Crystal, Space group, Case, Theory, Remark, Result, expt.
Be2(BO3)(OH), Pbca, -, r2SCAN+D3, -, energy of formation -2.54 eV/atom, -
CrB-type HfPt, -, -, vdW-DF-cx, -, volume 18.3 Å³/atom, HfPt (Pm-3m): volume 16.85 Å³/atom (diffraction)
B11 AgTi, "P4/nmm, #129", -, rVV10, -, lattice constant a 2.928 Å; lattice constant c 8.241 Å, a = 4.11 Å (tP4)
CdI2-type Cl2Ti, -, -, rVV10, -, energy of formation -1.63 eV/atom, "formation enthalpy -515.47 kJ/mol, or -1.7808 eV/atom (single crystal, 298.15 K, reaction calorimetry)"
strontianite (CO3Sr), "Pnma, #62", -, r2SCANh, -, calculated least direct gap 6.17 eV, -
BiIO4, "Pca21, #29", -, B3LYP, -, calculated band gap 4.29 eV, "optical gap 3.2 eV (powder, indirect, hydrothermal 24 h, 30 nm crystallites, diffuse reflectance Tauc plot)"
rock-salt CsF, Fm-3m, -, r2SCANh, -, isotropic shear modulus 10.8 GPa; isotropic Young's modulus 28.6 GPa; isotropic Poisson's ratio 0.319; elastic constant C11 51.7 GPa; elastic constant C12 13.6 GPa; elastic constant C13 13.6 GPa, "shear modulus 9.61 GPa (NaCl structure, polycrystal, 298 K, Voigt-Reuss-Hill average of single-crystal constants, from single-crystal elastic constants), Young's modulus 25.41 GPa (NaCl structure, polycrystal, 298 K, Voigt-Reuss-Hill average of single-crystal constants, from single-crystal elastic constants), Poisson's ratio 0.323 (NaCl structure, polycrystal, 298 K, Voigt-Reuss-Hill average of single-crystal constants, from single-crystal elastic constants), C11 44.06 GPa (NaCl structure, single crystal, 298 K, adiabatic, ultrasonic), C12 13.8 GPa (NaCl structure)"
Mo5Ge3 (molybdenum germanide), "P63/mcm, #193", -, LAK, -, lattice constant a 7.520 Å; lattice constant c 5.164 Å, -
InSb2S4Cl, C2/m, on the r2SCAN+rVV10 structure, an optimally tuned hybrid with spin-orbit coupling, -, calculated band gap 2.16 eV, band gap 1.8 eV (UV-vis diffuse reflectance)
rhombohedral Br3Cr, -, -, revPBE, it relaxed far from the starting structure; the highest polar mode's, TO phonon at Γ 283 cm⁻¹, -
seligmannite (AsCuPbS3), -, -, revTPSS, -, lattice constant a 7.693 Å; lattice constant b 8.025 Å; lattice constant c 8.625 Å, "a = 7.634, b = 8.076, c = 8.737 Å (diffraction, on the paper's own axes)"
CaIrO3 (calcium iridium oxide), "Cmcm, #63", -, vdW-DF3-opt2, in its own antiferromagnetic order, net moment 0.00 μB/atom, "saturation moment per atom 0.008 μB (polycrystal, 5 K, SQUID magnetometry)"
MgFe2O4 (magnesium iron oxide), "Imma, #74", -, r²SCAN, -, net moment 0.00 μB/atom, "MgFe2O4 (spinel, Fd-3m): saturation moment per atom 0.157 μB"
La2ZrS5, Pnma, -, vdW-DF-cx, -, calculated least direct gap 1.07 eV, -
monoclinic O4WZn, -, on the r2SCAN structure, PBE0, -, calculated band gap 5.17 eV, -
Y3Ga5O12, Ia-3d, -, revPBE+D3, -, energy of formation -2.54 eV/atom, -